Task: estimate the PBEsol result for tetragonal Y5RhAu4 (P4/mmm, #123).
Answer: lowest Γ-point phonon frequency excluding acoustic modes (imaginary reported as negative) 30.07 1/cm

Task: estimate the AM05 result for rhombohedral double perovskite Ba2BiTaO6.
Answer: computed max. energy gap near EF 2.523 eV and computed energy gap between occupied and unoccupied states 2.523 eV
As measured, Ba2BiTaO6 (R-3) has a band gap of 3.2 eV (film, 40 nm, optical absorption).

Task: estimate the HSE06 result for a neutral Al vacancy (next to 6 Al, 2 Cu and 4 Ta) in Ta2CuAl5 (P4/mmm) (32-atom cell, from the pure elements) (remark: doubtful: it includes the strain energy of another functional's geometry).
Answer: defect formation enthalpy ΔHf 3.07 eV

Q: What does SOGGA give for the (010) surface of MnFe2Co3 (Cmmm) (8.0 Å film) (remark: doubtful: it includes the strain energy of another functional's geometry)?
A: The surface formation energy is 2.75 J/m2.

Task: estimate the PBEsol result for trigonal SrMgZn (P31m, #157).
Answer: near-Fermi-level density of states (DOS, window half-width ≈ 0.4 eV) 0.784 states/eV per atom

Task: estimate the LDA result for monoclinic CoPdHf3Si4 (Cm, #8).
Answer: near-Fermi-level density of states (DOS, window half-width ≈ 0.4 eV) 0.484 states/eV per atom

Task: estimate the HSE12 result for a sheet of PtSSe (C2/m) (2 layers).
Answer: computed direct gap Eg,dir 2.088 eV

Task: estimate the HSE06 result for triclinic Na2Te2AsPO10 (P1, #1).
Answer: E_f -1.64 eV/atom

Task: estimate the optPBE-vdW result for a germanium atom occupying a gallium lattice site (Ge_Ga) in tetragonal gallium(III) sulfide (I41md, #109) (1 in 16) (remark: doubtful: it includes the strain energy of another functional's geometry).
Answer: substitutional energy 1.90 eV

Task: estimate the HSE06 result for a zinc atom occupying a bismuth lattice site (Zn_Bi) (site 3 of 4) in triclinic Bi4Ta2O11 (P-1, #2) (1 in 8).
Answer: cell length a 6.524 angstrom, length of lattice vector b 7.631 angstrom, c 9.946 angstrom, ⟨d⟩ from the doped site to its 7 NNs 2.385 angstrom and change in cell volume per atom -2.430 %

Task: estimate the PBEsol result for a (110)-oriented surface of tetragonal Ti2Rh (I4/mmm, #139) (8.6 Å film).
Answer: surface formation energy 2.36 J/m2

Q: What does PET-MAD-S 1.6 (machine-learned potential) give for a (111)-oriented surface of cubic WMo (Fd-3m, #227) (10.9 Å film)?
A: The surface formation energy is 3.69 J/m2.

Q: What does HSE06 give for orthorhombic MnPd4CuNi3 (Fmm2, #42) (remark: doubtful: it includes the strain energy of another functional's geometry)?
A: The E_f is -0.27 eV/atom.

Q: What does HISS give for a (10-10)-oriented surface of hexagonal GdPdTl (P-62m, #189) (6.7 Å film)?
A: The work function Φ is 3.46 eV.

Task: estimate the HISS result for the (100) surface of AuSn (Pnma) (8.7 Å film).
Answer: computed bandgap 0.00 eV
In experiments on bulk AuSn (B8_1, P63/mmc), the band gap is 0 eV (a metal, no gap).

Task: estimate the PBEsol result for orthorhombic TaNbCoSi2 (Imm2, #44) (remark: doubtful: it relaxed to a cell whose proportions differ from the given one's by over 8%).
Answer: bulk modulus B0 230 GPa

Task: estimate the r2SCAN+D3(BJ) result for triclinic MgHg2O3 (P1, #1) (remark: doubtful: the cell and its end members may not have kept one structure).
Answer: HgO–MgO mixing energy (P3221 endmembers as reference) 136.4 meV/atom

Task: estimate the PBEsol+DMFT result for MnFeCo6Ni6 (P-6).
Answer: computed bandgap 0.00 eV

Q: What does PBEsol give for tetragonal SrPd2As4 (I4/mmm, #139)?
A: The E_f is -0.42 eV/atom.

Q: What does r2SCAN give for a (001)-oriented surface of monoclinic Pt2Cu5 (C2/c, #15) (17.0 Å film)?
A: The avg. NN distance rNN is 2.532 angstrom, the distance between the top and bottom atomic planes of the slab is 16.26 angstrom and the minimum distance between any two atoms is 2.488 angstrom.

Task: estimate the r2SCAN result for a (001)-oriented surface of orthorhombic ScTiNi (Pnma, #62) (14.7 Å film).
Answer: near-Fermi-level density of states (DOS, window half-width ≈ 0.2 eV) 0.859 states/eV per atom

Q: What does HSE06 give for a (110)-oriented surface of orthorhombic YTaN2O (Pmc21, #26) (9.0 Å film)?
A: The computed bandgap is 2.80 eV.
Measurements on bulk YTaN2O (alloy, Pnma) find a band gap of 2.1 eV (diffuse reflectance).

Task: estimate the BEEF-vdW result for an iron atom occupying a nickel lattice site (Fe_Ni) (6-fold site) in tetragonal MnNi5Se8 (I-4m2, #119) (1 in 10).
Answer: near-Fermi-level density of states (DOS, window half-width ≈ 0.4 eV) 0.644 states/eV per atom

Task: estimate the PBEsol result for cubic CsRbV2N4 (F-43m, #216).
Answer: atomic volume 17.5 Å³/atom